HSE06 hybrid DFT gives Mg2AlBiO6 (space group R3) (-0.8% biaxial strain in the (0001) plane) a lattice constant a of 5.105 Å, a c lattice constant of 13.82 Å, a crystal density of 6.076 g cm⁻³, a mean nearest-neighbour (NN) spacing of 1.959 Å, a minimum distance from Mg to its nearest neighbors of 2.006 Å and a longest center-to-vertex distance in the Mg coordination polyhedron of 2.155 Å.
r2SCAN meta-GGA predicts that Al5 Sr2 Zn3 (space group P-4m2) (+1.5% biaxial strain in the (110) plane) has a lattice constant a of 4.350 Å, a c lattice constant of 11.32 Å, a crystal density of 3.925 g cm⁻³, a mean nearest-neighbour (NN) spacing of 2.767 Å, a minimum distance from Al to its nearest neighbors of 2.610 Å and a longest center-to-vertex distance in the Al coordination polyhedron of 2.701 Å.
r2SCAN+D3(BJ) gives C6H4S4 (space group P21/c) (at 1.5 GPa) a lattice constant a of 13.31 Å, a lattice parameter b of 3.740 Å, a c lattice constant of 17.54 Å, a crystal density of 1.954 g cm⁻³, a mean nearest-neighbour (NN) spacing of 1.305 Å and a minimum distance from S to its nearest neighbors of 1.733 Å.
r2SCAN meta-GGA gives BaSrY2O5 (space group P-1) (-1.5% biaxial strain in the (001) plane) a lattice constant a of 6.374 Å, a lattice parameter b of 6.426 Å, a c lattice constant of 8.233 Å, a crystal density of 5.418 g cm⁻³, a mean nearest-neighbour (NN) spacing of 2.308 Å and a minimum distance from Y to its nearest neighbors of 2.202 Å.
r2SCAN meta-GGA predicts that InGaPAs (space group Pmn21) has a lattice constant a of 4.090 Å, a lattice parameter b of 8.176 Å, a c lattice constant of 5.785 Å, a crystal density of 4.987 g cm⁻³ and a mean nearest-neighbour (NN) spacing of 2.429 Å.
r2SCAN meta-GGA gives In1 Ni1 Pd4 (space group Cmmm) a lattice constant a of 4.009 Å, a lattice parameter b of 11.18 Å, a c lattice constant of 4.007 Å, a crystal density of 11.08 g cm⁻³, a mean nearest-neighbour (NN) spacing of 2.705 Å and a minimum distance from Pd to its nearest neighbors of 2.704 Å.
r2SCAN meta-GGA predicts that Pb4 S5 Sn1 (space group R-3m) has a lattice constant a of 4.202 Å, a c lattice constant of 51.47 Å, a crystal density of 7.011 g cm⁻³, a mean nearest-neighbour (NN) spacing of 2.964 Å, a minimum distance from Pb to its nearest neighbors of 2.981 Å and a longest center-to-vertex distance in the Pb coordination polyhedron of 2.989 Å.
r2SCAN+D3(BJ) predicts that titanium diselenide (space group P63mc) (+1.6% biaxial strain in the (0001) plane) has a lattice constant a of 3.593 Å, a c lattice constant of 12.17 Å, a crystal density of 5.024 g cm⁻³, a mean nearest-neighbour (NN) spacing of 2.559 Å, a minimum distance from Ti to its nearest neighbors of 2.557 Å and a longest center-to-vertex distance in the Ti coordination polyhedron of 2.562 Å. When unstrained TiSe2 (hexagonal, P-3m1) is measured, the density is 5.26 g/cm³.
HSE06 hybrid DFT predicts that Se1 Te1 Zr1 (space group I212121) (+1% uniaxial strain along [010]) has a lattice constant a of 6.394 Å, a lattice parameter b of 6.485 Å, a c lattice constant of 11.29 Å, a crystal density of 4.226 g cm⁻³, a mean nearest-neighbour (NN) spacing of 2.603 Å and a minimum distance from Se to its nearest neighbors of 2.530 Å.
HSE06 hybrid DFT predicts that Ga1 Mg2 N4 Sb1 (space group Pmn21) has a lattice constant a of 6.545 Å, a lattice parameter b of 5.866 Å, a c lattice constant of 5.330 Å, a crystal density of 4.806 g cm⁻³ and a mean nearest-neighbour (NN) spacing of 1.986 Å.
r2SCAN meta-GGA gives Al4 Co1 Cu4 Ni1 (space group Cm) a lattice constant a of 11.58 Å, a lattice parameter b of 4.009 Å, a c lattice constant of 6.668 Å, a crystal density of 6.154 g cm⁻³, a mean nearest-neighbour (NN) spacing of 2.401 Å and a lattice angle β of the conventional cell of 123.3 degrees.
r2SCAN meta-GGA gives Al7 P6 Sb1 (space group Cm) (at 1 GPa) a lattice constant a of 13.00 Å, a lattice parameter b of 3.924 Å, a c lattice constant of 11.76 Å, a crystal density of 2.761 g cm⁻³, a mean nearest-neighbour (NN) spacing of 2.378 Å and a minimum distance from Sb to its nearest neighbors of 2.577 Å.
r2SCAN meta-GGA predicts that Al3 Pt1 Ru2 (space group P4/mmm) has a lattice constant a of 3.019 Å, a c lattice constant of 8.912 Å, a crystal density of 9.774 g cm⁻³, a mean nearest-neighbour (NN) spacing of 2.566 Å, a minimum distance from Ru to its nearest neighbors of 2.530 Å and a longest center-to-vertex distance in the Ru coordination polyhedron of 2.602 Å.
r2SCAN meta-GGA predicts that B6 Ta5 Zr1 (space group C2/m) (+2% biaxial strain in the (001) plane) has a lattice constant a of 11.09 Å, a lattice parameter b of 3.340 Å, a c lattice constant of 9.244 Å, a crystal density of 11.49 g cm⁻³, a mean nearest-neighbour (NN) spacing of 2.299 Å and a minimum distance from Ta to its nearest neighbors of 2.264 Å.
r2SCAN+rVV10 gives Hf1 S3 Se5 Sn3 (space group P3m1) (-2% biaxial strain in the (0001) plane) a lattice constant a of 3.677 Å, a c lattice constant of 24.85 Å, a crystal density of 5.854 g cm⁻³, a mean nearest-neighbour (NN) spacing of 2.618 Å, a minimum distance from S to its nearest neighbors of 2.537 Å and a longest center-to-vertex distance in the S coordination polyhedron of 2.580 Å.
r2SCAN meta-GGA predicts that H-type lanthanum disilicate (-0.75% uniaxial strain along [010]) has a lattice constant a of 6.827 Å, a lattice parameter b of 6.823 Å, a c lattice constant of 12.54 Å, a crystal density of 5.117 g cm⁻³, a mean nearest-neighbour (NN) spacing of 1.764 Å and a minimum distance from Si to its nearest neighbors of 1.598 Å. Experimentally, La2Si2O7 (P-1) has a = 6.811, b = 6.866, c = 12.502 Å (single crystal, single-crystal diffraction, on the paper's own axes). Experimentally, unstrained La2Si2O7 (monoclinic, P21/c) has a density of 4.85 g/cm³.
r2SCAN meta-GGA gives Pd8Al (space group I4/mmm) (at 6 GPa) a lattice constant a of 8.195 Å, a c lattice constant of 3.838 Å, a crystal density of 11.32 g cm⁻³, a mean nearest-neighbour (NN) spacing of 2.692 Å, a minimum distance from Pd to its nearest neighbors of 2.679 Å and a longest center-to-vertex distance in the Pd coordination polyhedron of 2.789 Å.
DFT (PBEsol) gives ordered Al0.5Ga0.5N (space group P3m1) a lattice constant a of 3.146 Å, a c lattice constant of 5.096 Å, a crystal density of 4.741 g cm⁻³, a mean nearest-neighbour (NN) spacing of 1.909 Å, a minimum distance from N to its nearest neighbors of 1.898 Å and a longest center-to-vertex distance in the N coordination polyhedron of 1.960 Å.
r2SCAN meta-GGA predicts that Ga3Al3N5P (space group Pmm2) (-1.5% uniaxial strain along [010]) has a lattice constant a of 3.265 Å, a lattice parameter b of 3.226 Å, a c lattice constant of 13.78 Å, a crystal density of 4.475 g cm⁻³, a mean nearest-neighbour (NN) spacing of 1.959 Å and a minimum distance from Ga to its nearest neighbors of 1.964 Å.
r2SCAN meta-GGA predicts that Ge2 N1 Zr6 (space group P-31m) (+1% biaxial strain in the (11-20) plane) has a lattice constant a of 6.287 Å, a c lattice constant of 5.497 Å, a crystal density of 6.300 g cm⁻³, a mean nearest-neighbour (NN) spacing of 2.417 Å, a minimum distance from N to its nearest neighbors of 2.352 Å and a longest center-to-vertex distance in the N coordination polyhedron of 2.355 Å.
r2SCAN meta-GGA gives Ir1 Mo1 (space group Pnma) (-3% uniaxial strain along [001]) a lattice constant a of 9.707 Å, a lattice parameter b of 4.464 Å, a c lattice constant of 5.401 Å, a crystal density of 16.36 g cm⁻³, a mean nearest-neighbour (NN) spacing of 2.687 Å and a minimum distance from Ir to its nearest neighbors of 2.674 Å.
r2SCAN meta-GGA predicts that Al2 La3 O9 Ti1 (space group P-3m1) (-3% biaxial strain in the (11-20) plane) has a lattice constant a of 5.344 Å, a c lattice constant of 6.448 Å, a crystal density of 6.716 g cm⁻³, a mean nearest-neighbour (NN) spacing of 2.017 Å, a minimum distance from Al to its nearest neighbors of 1.823 Å and a longest center-to-vertex distance in the Al coordination polyhedron of 1.898 Å.
r2SCAN meta-GGA gives Al1 C1 O1 Y1 (space group P63mc) a lattice constant a of 3.438 Å, a c lattice constant of 10.45 Å, a crystal density of 4.468 g cm⁻³ and a mean nearest-neighbour (NN) spacing of 1.998 Å.
r2SCAN meta-GGA predicts that Ba3 O6 Ta1 (space group C2/m) has a lattice constant a of 10.64 Å, a lattice parameter b of 6.164 Å, a c lattice constant of 6.355 Å, a crystal density of 6.549 g cm⁻³, a mean nearest-neighbour (NN) spacing of 2.190 Å and a lattice angle β of the conventional cell of 123.1 degrees.